Calculated properties

At the MACE-MPA-0 (machine-learned potential) level, the chromium niobium nitride CrNb2N3 (I4/mmm) (remark: not the ground state; without LO-TO splitting) shows a top zone-centre optical mode of 474 cm^-1.

At the PET-MAD-S 1.6 (machine-learned potential) level, W2Mo3N5 (P-6m2) (remark: without LO-TO splitting) shows a top zone-centre optical mode of 516 cm^-1.

At the LDA level, the indium aluminum phosphide InAlP2 (P-4m2) ((001)-plane biaxial strain: +1.6%) (remark: without LO-TO splitting) shows a top zone-centre optical mode of 411 cm^-1.

At the PBE level, cesium magnesium fluoride (CsMgF3) (Pm-3m) (remark: without LO-TO splitting) shows a top zone-centre optical mode of 288 cm^-1.

At the r2SCAN level, Al3As2Sb (P3m1) ((0001)-plane biaxial strain: -1%) (remark: without LO-TO splitting) shows a top zone-centre optical mode of 385 cm^-1.

According to PBEsol, L10 TiGa (P4/mmm) (-2.4% uniaxial strain along [001]) (remark: without LO-TO splitting) has a top zone-centre optical mode of 281 cm^-1.

At the MACE-MPA-0 (machine-learned potential) level, zinc metasilicate (ZnSiO3) (C2/m) (remark: without LO-TO splitting) shows a top zone-centre optical mode of 807 cm^-1.

According to SevenNet-0 (machine-learned potential), the strontium lead hafnium oxide SrPbHf2O6 (I-42m) (remark: without LO-TO splitting) has a top zone-centre optical mode of 788 cm^-1.

At the PBE level, the strontium gallium phosphide SrGa2P2 (P63/mmc) (remark: without LO-TO splitting) shows a top zone-centre optical mode of 303 cm^-1.

According to MACE-MPA-0 (machine-learned potential), Ta2VC2Si (I4mm) (remark: without LO-TO splitting) has a top zone-centre optical mode of 573 cm^-1.

At the PET-OMat-S (machine-learned potential) level, tetragonal germania (applied [110]–[001] shear of +1.12%) (remark: without LO-TO splitting) shows a top zone-centre optical mode of 781 cm^-1. Measurements on unstrained GeO2 (rutile-type, P42/mnm) find a highest zone-centre phonon of 873 cm⁻¹ (300 K, micro-Raman spectroscopy).

According to PBE, Lu2Si3N4O3 (P-421m) (remark: without LO-TO splitting) has a top zone-centre optical mode of 1044 cm^-1.